First-principles data

With HSE06@PBE, we obtain for the (010) surface of HfZrSe4 (space group P21/m) (4.0 Å film) an EA of 3.8 eV.
With PBEsol+D3(BJ), we obtain for a sheet of LaOBiS2 an EA of 4.5 eV.
With r2SCAN+D3(BJ), we obtain for a sheet of AgNO2 (space group Imm2, #44) (layer count 1) an EA of 5.1 eV.
With DFT-HSE06, we obtain for the (11-20) surface of BaHfN2 (space group R3m) (5.5 Å film) an EA of 2.3 eV.
With DFT-PBE, we obtain for the (010) surface of In3Al2P3As2 (space group Cm) (6.1 Å film) an EA of 4.6 eV.
Calculations on a CsCl-type CsBr(110) slab (space group Pm-3m, #221) (6.0 Å thick film) with DFT-PBEsol yield an EA of 1.3 eV.
With rev-vdW-DF2, we obtain for a sheet of V2TaAsS6 (space group Cm, #8) (layer count 1) (remark: doubtful) an EA of 3.7 eV.
With DFT-PBE, we obtain for the (11-20) surface of AlInO3 (space group R3c) (7.8 Å film) an EA of 4.8 eV.
Calculations on an InGaP2(100) slab (space group Pmn2_1, #31) (8.1 Å thick film) with PBEsol+D3(BJ) yield an EA of 3.8 eV.
Calculations on an Au2O3(010) slab (space group Fdd2, #43) (9.6 Å thick film) with DFT-PBEsol yield an EA of 6.3 eV.
With DFT-r2SCAN, we obtain for a (10-10) film of K2RhF6 (about 10 Å thick, with Rb for the outermost K) an EA of 4.9 eV.
Calculations on a sheet of α-GeSe (layer count 4) with DFT (LDA) yield an EA of 3.9 eV. In the lab, GeSe (Pnma) shows an electron affinity of 4.27 eV (ionisation energy less the band gap).
Calculations on a (110) film of GaSb (~9 Å thick) with HSE06@PBE yield an EA of 3.9 eV.
Calculations on the (110) facet of niningerite (MgS) (14.6 Å thick film) with PBEsol+D3(BJ) yield an EA of 3.1 eV.
Calculations on a half-Heusler LiCdAs(110) slab (space group F-43m, #216) (4.5 Å thick film) with DFT-PBEsol yield an EA of 3.3 eV.
With DFT-HSE06, we obtain for a sheet of Ge4STe2Se an EA of 3.2 eV.
Calculations on a sheet of PbSnO2 (space group P4/nmm, #129) (layer count 2) with PBE+D3(BJ) yield an EA of 3.6 eV.
Calculations on a sheet of Zn2PI (space group R3m) (2 layers) with PBE+D3(BJ) (remark: doubtful) yield an EA of 2.9 eV.
Calculations on a Ga2AlAs3(11-20) slab (space group P3m1, #156) (10.2 Å thick film) with DFT-PBE yield an EA of 4.2 eV.
Calculations on a WSBr(001) slab (space group F-43m, #216) (15.1 Å thick film) with HSE06@PBE yield an EA of 3.5 eV.
Calculations on an InGa2P3(010) slab (space group Imm2, #44) (5.9 Å thick film) with HSE06@PBE yield an EA of 4.9 eV.
Calculations on a Si(001) slab (13.7 Å film with H-terminated surfaces) with DFT-r2SCAN yield an EA of 3.8 eV.
With DFT-PBE, we obtain for the (11-20) surface of PbGe3 (space group P3m1) (4.2 Å film) an EA of 4.1 eV.
With DFT-r2SCAN, we obtain for a CdBe4S3Se2(11-20) slab (space group R3m, #160) (7.2 Å thick film) an EA of 3.1 eV.
With DFT-PBE, we obtain for a CdSbS2Cl(001) slab (space group Pnma, #62) (19.2 Å thick film) an EA of 4.5 eV.
Calculations on an In5P2As2Sb(100) slab (space group I-4m2, #119) (4.3 Å thick film) with revTPSS yield an EA of 3.5 eV.
Calculations on a phenacite-type Ge3N4(0001) slab (7.7 Å thick film) with HSE06@PBE yield an EA of 4.7 eV.
With PBE0@PBE, we obtain for an Al4PAs3(010) slab (space group Cm, #8) (7.9 Å thick film) an EA of 3.2 eV.
With PBE+D3(BJ), we obtain for a sheet of SnSSe (space group C2/m, #12) (layer count 3) an EA of 5.2 eV.
Calculations on a (110) film of PbS (~8 Å thick) with DFT (LDA) yield an EA of 3.7 eV.
Calculations on the (100) surface of Zn5S3SeTe (space group Imm2) (6.0 Å film) with DFT-PBE yield an EA of 3.8 eV.
Calculations on an YAlO3(11-20) slab (space group R-3c, #167) (10.6 Å thick film) with SCAN yield an EA of 2.2 eV.